Calculated properties

Task: estimate the LDA result for Co on the Ru site (CoRu) in RuMo$_{3}$ [Pm$\bar{3}$n] (with 25% cobalt).
Answer: DOS within ~0.4 eV of E$_{F}$ 1.141 states/eV per atom, net spin magnetization integrated over the cell 0.001 μ_B and largest single-site spin moment (m$_{max}$) 0.000 μ_B

Q: What does r²SCAN+rVV10 give for the neutral Mg vacancy (VMg) (site 3 of 3) in NiPt$_{6}$Mg$_{5}$ [Immm] (36-atom simulation cell)?
A: The DOS within ~0.4 eV of E$_{F}$ is 0.499 states/eV per atom.

Q: What does GGA-PBEsol give for Al$_{2}$Mo$_{3}$W$_{3}$ [Pmm2]?
A: The DOS within ~0.4 eV of E$_{F}$ is 0.413 states/eV per atom.

Q: What does r²SCAN+rVV10 give for Heusler AlCo$_{2}$Ti [Fm$\bar{3}$m]?
A: The DOS within ~0.4 eV of E$_{F}$ is 0.347 states/eV per atom, the near-E$_{F}$ spin polarization is 85.90 % and the largest single-site spin moment (m$_{max}$) is 0.807 μ_B.
Experimentally, it has an ordered moment of 0.35 μB (for Co).

Task: estimate the TM result for TiMoSeTe3 [C2/m].
Answer: DOS within ~0.4 eV of E$_{F}$ 0.663 states/eV per atom

Q: What does GGA-PBEsol give for Cl on the P site (ClP) in HfSc$_{2}$P$_{2}$ [P4/mbm] (substitution level 1/16)?
A: The DOS within ~0.4 eV of E$_{F}$ is 0.698 states/eV per atom.

Task: estimate the r²SCAN result for the neutral Ta vacancy (VTa) (next to 5 Ta and 3 W) in MoW$_{2}$Ta$_{3}$ [Pm] (36-atom simulation cell).
Answer: DOS within ~0.4 eV of E$_{F}$ 0.733 states/eV per atom

Q: What does N12 give for a neutral Au vacancy in Pd5AuIn4 [P4/mmm] (40-atom cell)?
A: The DOS within ~0.4 eV of E$_{F}$ is 0.343 states/eV per atom.

Task: estimate the GGA-PBEsol result for the neutral Si vacancy ($\mathrm{Vac_{Si}}$) (next to 2 Si, 4 Ta and 2 V) in VTa$_{2}$TiSi$_{8}$ [C2] (36-atom simulation cell).
Answer: DOS within ~0.4 eV of E$_{F}$ 0.424 states/eV per atom, near-E$_{F}$ spin polarization 1.10 %, net spin magnetization integrated over the cell 0.371 μ_B and largest single-site spin moment (m$_{max}$) 0.128 μ_B

Task: estimate the HSE result for P substituting for Se (4-fold site) in Bi5Se8 [F-43m] (12.5% P) (remark: doubtful: the average over energy may be far from the value at the Fermi level itself, and can even change the other way).
Answer: DOS within ~0.4 eV of E$_{F}$ 0.250 states/eV per atom

Q: What does EV93 give for Ga$_{5}$AgCa$_{6}$ [Cmmm]?
A: The DOS within ~0.4 eV of E$_{F}$ is 0.483 states/eV per atom.

Task: estimate the MS-B86bl result for Ti$_{2}$WHfO$_{8}$ [Cmmm].
Answer: DOS within ~0.4 eV of E$_{F}$ 0.522 states/eV per atom

Q: What does r²SCAN give for Zn$_{5}$AuPdMg [C2/m]?
A: The DOS within ~0.4 eV of E$_{F}$ is 0.291 states/eV per atom.

Task: estimate the vdW-DF-cx result for neutral antisite Hf on the Co sublattice (HfCo) (9-fold site) in AlCoHf [P31m] (27-atom simulation cell).
Answer: DOS within ~0.4 eV of E$_{F}$ 0.654 states/eV per atom

Task: estimate the GGA-PBEsol result for Al$_{11}$MnLa [P$\bar{1}$].
Answer: DOS within ~0.4 eV of E$_{F}$ 0.479 states/eV per atom

Task: estimate the WC result for Al$_{4}$Pd$_{2}$LaSi [P4/nmm].
Answer: DOS within ~0.4 eV of E$_{F}$ 0.361 states/eV per atom